Computed values

We ran r²SCAN on In$_2$AlNSb$_2$ (space group I$\bar{4}$m2, no. 119) and found that its volume is 25.6 Å³/atom.

When delta′-NbN (space group P63/mmc) (+1.5% uniaxial strain along [1-100]) is calculated with HISS, the density of states within about 0.2 eV of the Fermi energy is 0.114 states/eV per atom, the strain energy is 4.436 meV atom⁻¹ and the uniaxial stress (+ tensile, − compressive) is 9.107 GPa.

When ordered AlP$_{0.8}$As$_{0.2}$ (space group I$\bar{4}$, no. 82) is calculated with PET-OMat-S (machine-learned potential), the lowest q = 0 optical phonon frequency ν$_{opt}$ (minus sign if imaginary) is 136.9 1/cm, the average κ$_L$ at 300 K is 39.25 W m⁻¹ K⁻¹, the basal-plane (⊥ c) lattice thermal conductivity at T = 300 K is 39.60 W m⁻¹ K⁻¹, the κ$_{ph}$ ∥ c at 300 K is 38.55 W m⁻¹ K⁻¹ and the Tr(κ$_L$)/3 at 300 K with zero isotopic mass variance is 39.25 W m⁻¹ K⁻¹.

We ran AM05 on Ga$_3$Al$_2$P$_2$Bi$_3$ (space group R3m, no. 160) and found that its density of states within about 0.2 eV of the Fermi energy is 0.063 states/eV per atom.

When YCuP$_2$ (space group I$\bar{4}$m2, no. 119) is calculated with GGA-PBEsol, the lattice parameter along the a axis is 3.836 angstrom, the lattice parameter c is 9.274 angstrom, the mass per unit volume is 5.219 g cm⁻³ and the nearest-neighbor distance averaged over all atoms is 2.413 angstrom.

We ran PET-OMAD-S (machine-learned potential) on In$_3$Al$_4$P$_3$As$_4$ (space group R3m, no. 160) and found that its volume is 23.9 Å³/atom.

We ran HSE on Ni6GeSi2 (space group P-6) and found that its density of states within about 0.2 eV of the Fermi energy is 0.222 states/eV per atom.

When Mg$_2$Cd$_3$ZnSe$_6$ (space group P$\bar{4}$m2, no. 115) is calculated with GGA-PBEsol, the E$_f$ is -0.79 eV per atom.

We ran GGA-PBEsol on Hf$_2$SnTiO$_8$ (space group Cmm2, no. 35) (remark: without LO-TO splitting) and found that its highest Γ-point phonon frequency is 778 1/cm.

When ordered Zr$_{0.75}$Ti$_{0.25}$Si (space group Pm, no. 6) is calculated with HSE, the volume is 16.8 Å³/atom.

We ran PET-OMAD-S (machine-learned potential) on NbPt2 (space group I4/mmm) and found that its volume is 15.9 Å³/atom. In experiments on NbPt2 (Immm), the volume is 15.60 Å³/atom (diffraction).

We ran r²SCAN on VPt$_2$Al (space group Fm$\bar{3}$m, no. 225) (with the lattice vectors of VNi$_2$Al) and found that its density of states within about 0.2 eV of the Fermi energy is 0.692 states/eV per atom, its avg. Fermi velocity v$_F$ is 3.906 10⁵ m/s and its near-E$_F$ spin polarization is 32.24 %.